DFT results

[DFT (LDA)] Mo4SeTe7 [P3m1]: volume = 23.8 Å³ per atom
[rSCAN] AlGa3P4 [Amm2], P = 3 GPa: volume = 19.9 Å³ per atom
[SevenNet-l3i5 (machine-learned potential)] PtNiPd2Ge4 [Pm], (100) plane strained biaxially by +1.5%: volume = 16.1 Å³ per atom
[DFT-PBE] B2 FeCo, P = 12 GPa: volume = 11.0 Å³ per atom [experiment: FeCo (Pm-3m) at ambient pressure: volume = 11.66 Å³/atom (diffraction)]
[SevenNet-l3i5 (machine-learned potential)] YGdTe2 [P-6m2], (11-20) plane strained biaxially by +2.4%: volume = 30.9 Å³ per atom
[PET-MAD-S 1.6+D3(BJ) (machine-learned potential)] H [I4/mmm], under uniaxial strain of +1.2% in the [001] direction: volume = 14.2 Å³ per atom
[MACE-MPA-0 (machine-learned potential)] Pd3Ca2Ba2HgO8 [P4/mmm]: volume = 16.2 Å³ per atom
[PET-MAD-S 1.6 (machine-learned potential)] Si2GeO6 [C2], +3% biaxial strain in the (001) plane: volume = 13.6 Å³ per atom
[GFN1-xTB (tight binding)] Ni7IrSi8 [Cm], P = 6 GPa (remark: doubtful: it relaxed to a cell whose proportions differ from the given one's by over 8%): volume = 13.3 Å³ per atom
[DFT-PBEsol] 51R-SiC [R3m], (0001) plane strained biaxially by +0.5%: volume = 10.4 Å³ per atom [experiment: unstrained SiC (51-layer polytype, R3m): volume = 10.34 Å³/atom (diffraction)]
[PET-MAD-S 1.6 (machine-learned potential)] Si3C2Ge [Cm], (001) plane strained biaxially by -0.8%: volume = 12.9 Å³ per atom
[DFT (LDA)] γ-Zn3P2O8, under uniaxial strain of +1% in the [010] direction: volume = 11.6 Å³ per atom [experiment: unstrained Zn3P2O8 (C2/c): volume = 12.80 Å³/atom (diffraction)]
[DFT-PBEsol] MnFeCoNi5 [Pmm2], +1% biaxial strain in the (001) plane: volume = 10.8 Å³ per atom
[DFT-PBEsol] TiSr2GeO6 [Fm-3m], P = 5 GPa: volume = 11.1 Å³ per atom
[DFT (LDA)] TiSi2O6 [C222], ordered, space group P2, 33% unlike pairs: volume = 15.3 Å³ per atom
[LAK] Pt [Fm-3m]: volume = 16.1 Å³ per atom [experiment: volume = 15.09 Å³/atom (diffraction)]
[DFT-r2SCAN] quartz (SiO2) [P3221]: volume = 12.7 Å³ per atom [experiment: volume = 12.54 Å³/atom (diffraction)]
[DFT (LDA)] Cd3SeTe2 [P3m1], P = 4.5 GPa: volume = 28.8 Å³ per atom
[r2SCAN+D3(BJ)] SrZrO2S [P4/mmm]: volume = 17.6 Å³ per atom
[MACE-MPA-0 (machine-learned potential)] CoIr7Sc4 [C2/m], under uniaxial strain of +2.4% in the [001] direction: volume = 16.6 Å³ per atom
[DFT-PBEsol] Ni2Co2RuSi10 [R-3m]: volume = 13.1 Å³ per atom
[DFT-PBEsol] Fe3MnY4Si4 [P-4m2]: volume = 17.3 Å³ per atom
[DFT-PBE] Ga5InP3As3 [P3m1], P = 4.5 GPa: volume = 21.8 Å³ per atom
[MACE-MPA-0+D3(BJ) (machine-learned potential)] cubic perovskite CaSnO3 [Pm-3m]: volume = 13.2 Å³ per atom [experiment: volume = 10.97 Å³/atom (diffraction)]
[DFT (LDA)] B2 CoSi: volume = 10.1 Å³ per atom
[PET-OMAD-S (machine-learned potential)] Ti3GeO8 [Pm], +1% uniaxial strain along [010]: volume = 16.2 Å³ per atom
[DFT (LDA)] HgPbSSe [R3m], P = 2 GPa: volume = 29.4 Å³ per atom
[r2SCAN+D3(BJ)] Pt2SnS3Se3 [P3m1], under uniaxial strain of +1.5% in the [11-20] direction: volume = 21.3 Å³ per atom
[PET-OMAD-S (machine-learned potential)] V2Ti2CN [C2/m]: volume = 11.4 Å³ per atom
[DFT (LDA)] AlBN2 [P-6m2]: volume = 11.9 Å³ per atom
[PET-OMAD-S (machine-learned potential)] NbN [P-62m]: volume = 11.3 Å³ per atom [experiment: NbN (Fm-3m): volume = 10.50 Å³/atom (diffraction)]
[MACE-MPA-0 (machine-learned potential)] Al10WTi [P312]: volume = 15.4 Å³ per atom